ZrHf2S6 (P-31m) / r2SCAN+D3(BJ) / crystallographic density D<sub>x</sub>: 5.288 g/cm^3 / average distance from each atom to its closest neighbor: 2.538 angstrom / lattice parameter a: 6.298 angstrom / c: 5.856 angstrom / mean separation ⟨d⟩ between sulfur and its 3 closest neighbors: 2.544 angstrom
Ag<sub>6</sub>Cu intermetallic (R-3m, no. 166), neutral native copper interstitial, 28-site supercell, μ_Ag at the Ag-rich limit / DFT (r2SCAN) / E<sub>form</sub>: 1.53 eV
lanthanum(III) selenide (La<sub>2</sub>Se<sub>3</sub>) (P2<sub>1</sub>/m, no. 11), tellurium replacing selenium (4-fold site), site fraction 1/24 / hybrid DFT (HSE06) / calculated widest gap in the density of states around E<sub>F</sub>: 1.311 eV / calculated E<sub>LUMO</sub> − E<sub>HOMO</sub>: 1.311 eV [experiment: undoped La2Se3 (I-43d): band gap 2.3 eV]
ZrRuCoGa intermetallic (F-43m, no. 216), (110)-oriented surface, film 10.8 angstroms in thickness / hybrid DFT (HSE06) / calculated E<sub>g</sub>: 0.00 eV
manganese diantimonide (MnSb<sub>2</sub>) (Pa-3, no. 205) / hybrid DFT (HSE06) / calculated E<sub>g</sub>: 0.00 eV
sodium gold selenide NaAuSe<sub>2</sub> (P2<sub>1</sub>/c, no. 14), (100)-oriented surface, film 13.6 angstroms in thickness / vdW-DF-cx / calculated E<sub>g</sub>: 0.87 eV
FeB2 (P63/mmc), (10-10) surface, 9.6 Å film / DFT-PBEsol / calculated E<sub>g</sub>: 0.00 eV
cesium zirconium chloride (Cs<sub>2</sub>ZrCl<sub>6</sub>) (Fm-3m, no. 225) / HSEsol / calculated minimum vertical band gap: 5.042 eV [experiment: Cs2ZrCl6 (Fm-3m): optical gap 4.77 eV (nanostructure, UV-visible absorption onset)]
indium gallium arsenide InGa<sub>2</sub>As<sub>3</sub> (Pmm2, no. 25), neutral arsenic antisite on the indium site, 24 atoms per supercell / r2SCAN+D4 (remark: doubtful) / M<sub>tot</sub> per cell: 0.103 μ_B / maximum site-projected spin moment: 0.015 μ_B
InAl<sub>4</sub>BP<sub>6</sub> (Cm, no. 8) / hybrid DFT (HSE06) / crystallographic density D<sub>x</sub>: 2.949 g/cm^3 / average distance from each atom to its closest neighbor: 2.247 angstrom / lattice parameter a: 19.88 angstrom / unit-cell parameter b: 3.800 angstrom / c: 6.632 angstrom / conventional-cell β: 109.4 °
SrAuZn3 (I4mm), (100) surface, 6.4 Å film / DFT (r2SCAN) (remark: doubtful) / mean density of states in a window of roughly ±0.2 eV centred on E<sub>F</sub>: 0.500 states/eV per atom
Fe2Pt9Zn (P4/mmm), neutral Pt-on-Zn antisite, 48-atom cell / r2SCAN+rVV10 / mean density of states in a window of roughly ±0.4 eV centred on E<sub>F</sub>: 0.737 states/eV per atom / spin polarization around the Fermi energy: -8.08 % / maximum site-projected spin moment: 3.579 μ_B
PtGaAl<sub>4</sub> intermetallic (I4<sub>1</sub>/amd, no. 141), (110)-oriented surface, film 4.2 angstroms in thickness / DFT (LDA) / mean density of states in a window of roughly ±0.2 eV centred on E<sub>F</sub>: 0.389 states/eV per atom
Cd4ZnTe5 (I-4), (100) surface, 10.1 Å film / N12-SX / electron affinity χ: 3.60 eV
SiO2 (C2/m), As substituting for O (site 8 of 8), 1 in 24 / DFT (r2SCAN) / energy of substitution: 6.33 eV
BaSr<sub>2</sub>TiAl<sub>2</sub>O<sub>9</sub> (P-3m1, no. 164) / WC (remark: doubtful: the average over energy may be far from the value at the Fermi level itself, and can even change the other way) / mean density of states in a window of roughly ±0.4 eV centred on E<sub>F</sub>: 0.619 states/eV per atom